Calculations on Al1 Eu1 Li2 O4 in I-42m with DFT (PBEsol) yield an energy to promote an f electron to empty band states (Hubbard-I limit) of 8.5 eV.
Calculations on Cr1 Rb1 Te1 in P4/nmm with r2SCAN+rVV10 yield a crystal density of 4.74 g/cm³, a formation energy with respect to competing phases of 149 meV/atom and a cohesive energy of 2.96 eV/atom.
Calculations on SrMgF4 (strontium magnesium tetrafluoride) in Cmc21 with an optimally tuned hybrid (PBE-based) yield a tuned amount of Fock exchange in the short range of 45.7 % and a Wannier function spread (tuning orbital) of 0.61 Å².
Calculations on Cl6 Na1 Sb1 Tl2 in Fm-3m with HSEsol yield a theoretical minimum vertical gap between the valence and conduction bands of 3.56 eV, a theoretical band gap including spin-orbit coupling of 3.21 eV, a crystal density of 4.38 g/cm³ and a formation energy with respect to competing phases of 61 meV/atom.
With r2SCAN+U, we obtain for CoCrF6 in P21/c a largest atom-resolved magnetic moment of 3.10 μ_B, a magnetic polarization J of 0.00 T and an energy gain of the FM state over the most stable alternative spin configuration of -73 meV per magnetic atom.
With DFT (r2SCAN), we obtain for Ba1 Pt1 in P63/mmc a formation enthalpy of -0.89 eV/atom.
With r2SCAN+U, we obtain for F15 Tc2 V3 in R32 a largest atom-resolved magnetic moment of 2.08 μ_B, a magnetic polarization J of 0.08 T, a magnitude of the spin polarization at the Fermi level of 100 % and an energy gain of the FM state over the most stable alternative spin configuration of -94 meV per magnetic atom.
Calculations on AlICl2 in C2/m with r2SCAN+D4 yield a lattice energy U_L of 72.6 kJ/mol.
With DFT (r2SCAN), we obtain for Ac2 O7 Sc2 Sr1 in I4mm a formation enthalpy of -3.65 eV/atom.
Calculations on PtSnBr4Cl2 in P1 with rev-vdW-DF2 yield a net spin moment of 0.00 μ_B/atom.
Calculations on BiIO4 in C2/m with r2SCAN+rVV10 yield a volume per atom of 14.8 Å^3/atom. In experiments on BiIO4 (Pca21), the volume is 14.96 Å³/atom (296 K, diffraction).
Calculations on Sr3AsN in Pm-3m with DFT (PBE) yield a crystal density of 4.37 g/cm³ and a cohesive energy of 3.49 eV/atom.
Calculations on cooperite (platinous sulfide) with DFT (r2SCAN) yield a theoretical bandgap of 0.79 eV. In experiments on it, the band gap is 0.64 eV (tetragonal, B17, polycrystal, thermal gap, p-type).
With r2SCAN+rVV10, we obtain for Ag1 I4 Li3 in Pmn21 a formation enthalpy of -1.08 eV/atom.
With DFT (r2SCAN), we obtain for As2 Eu4 O1 in I4/mmm a formation enthalpy of -1.86 eV/atom.
Calculations on LiCrS2 in Fd-3m with r2SCAN+rVV10 yield a largest atom-resolved magnetic moment of 2.79 μ_B, a magnetic polarization J of 0.56 T and an energy gain of the FM state over the most stable alternative spin configuration of 2 meV per magnetic atom. Measurements on LiCrS2 (phase not stated) find an ordered moment of 2.26 μB (for Cr, 4.2 K).
With DFT (r2SCAN), we obtain for Ge1 La1 Rh1 in P213 a crystal density of 7.66 g/cm³, a formation energy with respect to competing phases of 24 meV/atom, a cohesive energy of 5.38 eV/atom and a DOS at the Fermi level of 0.29 per eV per atom.
Calculations on ZrI3 (zirconium(III) iodide) in P63/mcm with hybrid DFT (HSE06) yield a theoretical bandgap of 0.00 eV.
Calculations on NbMnBe in Pnma with DFT (r2SCAN) yield a largest atom-resolved magnetic moment of 2.96 μ_B, a magnetic polarization J of 0.00 T, a magnitude of the spin polarization at the Fermi level of 0.0 % and an energy gain of the FM state over the most stable alternative spin configuration of -153 meV per magnetic atom.
With DFT (r2SCAN), we obtain for Ca1 Ge3 Ni1 Tm1 in P6/mmm (spin-paired calculation) a volume per atom of 19.9 Å^3/atom.
Calculations on Li2 O4 Zn3 in P-4m2 with DFT (r2SCAN) yield a theoretical minimum vertical gap between the valence and conduction bands of 1.90 eV.
With hybrid DFT (HSE06), we obtain for Cl1 Cs1 O1 Rb2 in I4/mcm a net spin moment of 0.00 μ_B/atom.
With DFT (r2SCAN), we obtain for N4 Th1 Ti2 in P21 a volume per atom of 13.2 Å^3/atom.
With DFT (r2SCAN), we obtain for Fe1 La1 Rb8 in Cmcm a formation enthalpy of 0.11 eV/atom.